Computed values

IrSiTe in P2_1/c, monoclinic, (100) surface, t_film = 17.3 Å
functional: HSE
computed direct gap Eg,dir: 1.205 eV

SrMg2H6 in P-31m
functional: LAK
computed direct gap Eg,dir: 3.549 eV

CsCdInP2 in C2/m, monoclinic, (100) surface, t_film = 20.5 Å
functional: sX-LDA
computed direct gap Eg,dir: 0.960 eV

PtTe in P4_2/mmc, tetragonal, (101) surface, t_film = 10.2 Å
functional: HSE
computed direct gap Eg,dir: 0.876 eV

Hf2SnSe6 in P-31m
functional: r²SCAN+D3(BJ)
computed direct gap Eg,dir: 0.609 eV

CsCu2Cl2I in P21/m, (100) surface, 14.1 Å film
functional: HSE
computed direct gap Eg,dir: 3.488 eV

CeTi2O6 in P-31m, trigonal
functional: r²SCAN+rVV10
computed direct gap Eg,dir: 1.921 eV
lab value: CeTi2O6 (C2/m): band gap = 2.7 eV

Sn2S3Se in C2/m, monoclinic, two-dimensional structure, thickness of 2 layers
functional: LDA
computed direct gap Eg,dir: 0.991 eV

PbSnTe2 in R3m, rhombohedral, (11-20) surface, t_film = 6.6 Å
functional: HSE
computed direct gap Eg,dir: 1.042 eV

MgSn4ZnO6 in Cm, monoclinic, two-dimensional structure, thickness of 2 layers
functional: r²SCAN
computed direct gap Eg,dir: 1.718 eV

InAl2B2As5 in R3m, rhombohedral, (11-20) surface, t_film = 7.6 Å
functional: GGA-PBEsol
computed direct gap Eg,dir: 0.921 eV

CaMgSi2P4 in I-4
functional: HSE
computed direct gap Eg,dir: 1.761 eV
directional harmonic mean hole mass ⟨1/mh*⟩⁻¹: 0.466 m_0

γ-tellurium dioxide
functional: LDA
computed direct gap Eg,dir: 3.266 eV
lab value: TeO2 (alpha-TeO2 (paratellurite), P41212): smallest direct gap = 3.79 eV (powder, diffuse reflectance spectroscopy)

CsZnI3 in C2/m, monoclinic, (001) surface, t_film = 12.3 Å
functional: HSE
computed direct gap Eg,dir: 4.498 eV

CdZn4Te5 in Cm, monoclinic, (010) surface, t_film = 6.5 Å
functional: sX-LDA
computed direct gap Eg,dir: 2.264 eV

K2CaSn2S4 in C2/m
functional: HSE
computed direct gap Eg,dir: 1.717 eV